- GaSb3Se2Te4 (space group Pm): PET-OMat-S+D3(BJ) (machine-learned potential) (remark: without LO-TO splitting) top zone-centre optical mode 182 cm^-1
- ordered W0.5Mo0.5N (space group P6_3/mmc), +1.5% (0001) biaxial strain, out-of-plane dimension fixed: PET-OMat-S (machine-learned potential) (remark: without LO-TO splitting) top zone-centre optical mode 561 cm^-1
- ordered Si0.5Ge0.5 (space group R-3m), +2% strain applied along the [11-20] axis: GFN1-xTB (tight binding) (remark: without LO-TO splitting) top zone-centre optical mode 388 cm^-1 [lab value: Si0.5Ge0.5 (diamond-type random alloy, Fd-3m): highest zone-centre phonon 490 cm⁻¹ (film, 300 K, Raman scattering)]
- ordered Sn0.25Si0.75 (space group P-3m1), -1.5% (10-10) biaxial strain, out-of-plane dimension fixed: PET-OMat-S (machine-learned potential) (remark: without LO-TO splitting) top zone-centre optical mode 475 cm^-1
- InSc2YN4 (space group I4/mmm), +2.25% strain applied along the [100] axis: PBEsol (remark: without LO-TO splitting) top zone-centre optical mode 550 cm^-1
- LaLuO3 (space group P3m1), -0.8% biaxial strain in the (0001) plane: SevenNet-0 (machine-learned potential) (remark: without LO-TO splitting) top zone-centre optical mode 517 cm^-1
- AlGa2SbAs2 (space group P3m1): PBEsol (remark: without LO-TO splitting) top zone-centre optical mode 360 cm^-1
- copper indium selenide (CuInSe2) (space group P-4m2), at 1.5 GPa: PET-MAD-S 1.6 (machine-learned potential) (remark: without LO-TO splitting) top zone-centre optical mode 212 cm^-1 [lab value: CuInSe2 (I-42d) at ambient pressure: highest zone-centre phonon 212 cm⁻¹ (unpolarised far-infrared reflectivity)]
- α-disodium disulfide, at 0.5 GPa: LDA (remark: doubtful; without LO-TO splitting) top zone-centre optical mode 472 cm^-1 [lab value: NaS (P63/mmc) at ambient pressure: highest zone-centre phonon 450 cm⁻¹ (powder, Raman)]
- Cd2AgRh (space group Fm-3m): PET-OMat-S (machine-learned potential) (remark: without LO-TO splitting) top zone-centre optical mode 152 cm^-1
- Li5NCl2 (space group R-3m), at 12 GPa: PET-MAD-S 1.6+D3(BJ) (machine-learned potential) (remark: without LO-TO splitting) top zone-centre optical mode 850 cm^-1
- L10 VIr (space group P4/mmm), +1.5% biaxial strain in the (001) plane: r2SCAN (remark: without LO-TO splitting) top zone-centre optical mode 231 cm^-1